When Cs2Au2I3Cl3 in Fmm2 is calculated with PBEsol (remark: doubtful: it includes the strain energy of another functional's geometry), the formation energy is -1.0 eV/atom.
When HgZnTe2 in P3m1 is calculated with PBEsol, the density is 6.978 g/cm³, the mean distance to the nearest neighbour is 2.679 Å, the lattice constant a is 4.426 Å, the lattice constant c is 7.313 Å and the mean distance from the Te site to its 4 nearest neighbours is 2.724 Å.
When InBSb2 in R3m is calculated with SevenNet-l3i5 (machine-learned potential), the volume is 27 Å³/atom.
When ReO3-type AlF3 (-2% (001) biaxial strain) is calculated with LDA, the energy relative to the unstrained cell is 12.46 meV/atom and the mean in-plane stress, positive in tension is -8.426 GPa.
When Fe2CoAl in P4/mmm ([110], [001] shear strain component = +4.5%) is calculated with EAM (force field) (remark: doubtful: it relaxed to a cell whose proportions differ from the given one's by over 8%), the energy relative to the unstrained cell is 7.196 meV/atom and the shear stress is 4.122 GPa.
When A15 V3Si is calculated with PW91, the volume is 13 Å³/atom. In experiments on it, the volume is 13.24 Å³/atom (diffraction).
When Cd3HgS4 in P-43m is calculated with LDA, the Poisson's ratio (Hill average) is 0.374, the longitudinal speed of sound in a polycrystal is 3.953 km/s, the transverse speed of sound in a polycrystal is 1.773 km/s and the elastic Debye temperature is 205.1 K.
We ran r2SCAN on low cristobalite (SiO2) ([110], [001] shear strain component = +2.25%) and found that its calculated smallest direct gap is 6.327 eV. In the lab, unstrained SiO2 (P42/mnm) shows an optical gap of 8.75 eV (single crystal, 290 K, optical absorption threshold).
We ran PBE on LiNiAl2 in Fm-3m and found that its formation energy is -0.5 eV/atom.
When In4S3Te3 in C2/m (+2% biaxial strain in the (100) plane) is calculated with rVV10, the volume is 29 Å³/atom.
We ran PBEsol on HfZrTi2O8 in Cm (remark: doubtful: this method may have relaxed the cell to another structure than the given one) and found that its hole mass (harmonic mean over directions) is 2.852 m_e.
When MnFeCo3Ni3 in P-4m2 (+2.4% (001) biaxial strain) is calculated with PET-OMat-S (machine-learned potential), the volume is 11 Å³/atom.
When Nb3WO8 in P2/m (-1% (001) biaxial strain) is calculated with r2SCAN, the longest distance from Nb to its first shell of neighbours is 2.082 Å and the strain normal to the (001) plane is 1.127 %.
When CdSeO3 in Pnma (+0.8% biaxial strain in the (010) plane) is calculated with PBEsol, the lattice constant a is 6.319 Å, the lattice constant b is 7.980 Å, the lattice constant c is 5.356 Å, the density is 5.888 g/cm³, the mean distance to the nearest neighbour is 1.843 Å and the shortest distance from Se to its first shell of neighbours is 1.728 Å. When CdSeO3 (Pnma) is measured, a = 6.277, b = 8.085, c = 5.294 Å (298 K, diffraction, on the paper's own axes).
We ran MACE-MPA-0 (machine-learned potential) on Mn3FeSi4 in R3 (+1% uniaxial strain along [0001]) and found that its energy relative to the unstrained cell is 1.014 meV/atom and its uniaxial stress, positive in tension is 2.826 GPa.
We ran PBEsol on cinnabar-type HgTe (external pressure of 2 GPa) and found that its lattice constant a is 4.412 Å, its lattice constant c is 10.06 Å, its density is 9.639 g/cm³, its mean distance to the nearest neighbour is 2.737 Å, its shortest distance from Hg to its first shell of neighbours is 2.737 Å and its longest distance from Hg to its first shell of neighbours is 3.030 Å. Experimentally, HgTe (zincblende, F-43m) at ambient pressure has a density of 8.08 g/cm³.
We ran PET-MAD-S 1.6 (machine-learned potential) on Pb4Bi2PN in Amm2 and found that its volume is 27 Å³/atom.
We ran r2SCAN on cubic Heusler Mn3Ga (remark: not the ground state) and found that its net magnetic moment is 2.7 μB/atom. In experiments on Mn3Ga (cubic D0_3, Fm-3m), the saturation moment per atom is 0.133 μB (film, 300 K, on V-buffered MgO, possible atomic disorder).
When TaW in Cmmm (-1.5% strain applied along the [100] axis) is calculated with EAM (force field), the volume is 17 Å³/atom.
When GeSi9 in R3m is calculated with PBE (remark: without LO-TO splitting), the highest zone-center phonon frequency is 496 cm-1.
When VO2 in Pmc21 is calculated with PBE (remark: not the ground state; doubtful: the cell's symmetry or starting geometry may have kept it from a lower structure), the density is 4.173 g/cm³, the mean distance to the nearest neighbour is 1.832 Å, the lattice constant a is 3.001 Å, the lattice constant b is 4.721 Å, the lattice constant c is 9.319 Å and the mean distance from the V site to its 6 nearest neighbours is 1.956 Å. Experimentally, VO2 (P21/c) has a density of 4.65 g/cm³.
When ThGeO4 in I41/a (-0.75% biaxial strain in the (001) plane) is calculated with r2SCAN, the static dielectric constant is 19.
We ran PET-OMat-S (machine-learned potential) on Sc3HfRu8 in R3m and found that its elastic constant C44 is 42.95 GPa, its Poisson's ratio (Hill average) is 0.385, its longitudinal speed of sound in a polycrystal is 5.296 km/s, its transverse speed of sound in a polycrystal is 2.292 km/s and its elastic Debye temperature is 303.5 K.
We ran PET-OMAD-S (machine-learned potential) on Al5P4As in Cm (remark: without LO-TO splitting) and found that its highest zone-center phonon frequency is 431 cm-1.
We ran PBE on Rb3Bi2 in C2/c and found that its density of states within about 0.2 eV of the Fermi level is 1.002 states/eV per atom.
We ran vdW-DF2 on β-Sn3N4 in P63/m (started as P63/m) (remark: doubtful: it includes the strain energy of another functional's geometry) and found that its formation energy is 0.4 eV/atom.
When lonsdaleite (C) in P63/mmc is calculated with PBE, the elastic constant C33 is 1292 GPa, the elastic constant C44 is 458.2 GPa, the Poisson's ratio (Hill average) is 0.070, the Vickers hardness (empirical estimate) is 79.07 GPa, the longitudinal speed of sound in a polycrystal is 18.02 km/s and the transverse speed of sound in a polycrystal is 12.25 km/s. When C (Fd-3m) is measured, the transverse speed of sound is 12.35 km/s (295 K, Voigt-Reuss-Hill average of measured elastic constants). When C (diamond, Fd-3m) is measured, the Poisson's ratio is 0.07 (298 K), the Vickers hardness is 7000 kgf/mm² and the longitudinal speed of sound is 18 km/s (293 K).
When a nanosheet of Mo2S3Se is calculated with GLLB-SC, the hole mass (harmonic mean over directions) is 0.589 m_e.
We ran GW (G₀W₀@PBE) on ZrTiO4 in P-4m2 (external pressure of 6 GPa) and found that its calculated band gap is 3.9 eV. As measured, ZrTiO4 (alloy, Pbcn) at ambient pressure has a band gap of 3.65 eV (diffuse reflectance at room temperature).
We ran rev-vdW-DF2 on Pb2Bi2Se5 in P-3m1 (+1% (0001) biaxial strain) and found that its strain normal to the (0001) plane is -1.115 %.
We ran PET-OMAD-S (machine-learned potential) on Sn4ZnS5 in I4/mmm and found that its lowest optical phonon at the zone centre (negative if imaginary) is -135.1 cm⁻¹.
We ran PBE+D3(BJ) on WMo3S6Se2 in P-6m2 and found that its mean electron effective mass is 0.59 m_e.